Calculated properties

Ru3Rh [No. 187] by DFT (PBEsol) (remark: without LO-TO splitting) => highest-frequency Γ mode without LO–TO splitting 271 1/cm
hcp Ag [P63/mmc], +1% uniaxial strain along [1-100] by DFT (PBEsol) (remark: without LO-TO splitting) => highest-frequency Γ mode without LO–TO splitting 178 1/cm
Sn2AuAg [No. 164] by MACE-MPA-0 (machine-learned potential) (remark: without LO-TO splitting) => highest-frequency Γ mode without LO–TO splitting 151 1/cm
TaTiCN [No. 123] by r2SCAN meta-GGA (remark: without LO-TO splitting) => highest-frequency Γ mode without LO–TO splitting 615 1/cm
B2 AgSc by DFT (PBEsol) (remark: without LO-TO splitting) => highest-frequency Γ mode without LO–TO splitting 168 1/cm
delafossite CuAlO2 [R-3m], -2% biaxial strain in the (0001) plane by DFT (PBEsol) (remark: without LO-TO splitting) => highest-frequency Γ mode without LO–TO splitting 766 1/cm [lab value: unstrained CuAlO2 (delafossite 3R, R-3m): highest zone-centre phonon 773 cm⁻¹ (powder, 300 K, Raman spectroscopy)]
AuIr [No. 221] by PET-OMAD-S (machine-learned potential) (remark: without LO-TO splitting) => highest-frequency Γ mode without LO–TO splitting 177 1/cm
Ir3Si [No. 221] by DFT (PBEsol) (remark: without LO-TO splitting) => highest-frequency Γ mode without LO–TO splitting 213 1/cm
LiKTe [No. 129], uniaxially strained by -1% along [001] by DFT (PBEsol) (remark: without LO-TO splitting) => highest-frequency Γ mode without LO–TO splitting 337 1/cm
CdV3N [No. 221] by DFT (PBEsol) (remark: without LO-TO splitting) => highest-frequency Γ mode without LO–TO splitting 668 1/cm
MgGeO2 [No. 166] by PET-OMAD-S (machine-learned potential) (remark: without LO-TO splitting) => highest-frequency Γ mode without LO–TO splitting 507 1/cm
L12 Pt3Y [No. 221] by DFT (PBEsol) (remark: without LO-TO splitting) => highest-frequency Γ mode without LO–TO splitting 203 1/cm
AlB2-type VB2 [P6/mmm], at 10 GPa by PET-OMAD-S (machine-learned potential) (remark: without LO-TO splitting) => highest-frequency Γ mode without LO–TO splitting 972 1/cm
CsI [No. 225] by DFT (PBEsol) (remark: without LO-TO splitting) => highest-frequency Γ mode without LO–TO splitting 62 1/cm [lab value: CsI (Pm-3m): highest zone-centre phonon 63.71 cm⁻¹ (measured phonon dispersion)]
AuGaO2 [R-3m] by DFT (PBEsol) (remark: without LO-TO splitting) => highest-frequency Γ mode without LO–TO splitting 660 1/cm
YNaS2 [No. 166], lattice parameters set to NaInS2 values by PET-OMAD-S (machine-learned potential) (remark: without LO-TO splitting) => highest-frequency Γ mode without LO–TO splitting 292 1/cm [lab value: unstrained YNaS2 (R-3m): highest zone-centre phonon 279 cm⁻¹ (powder, Raman)]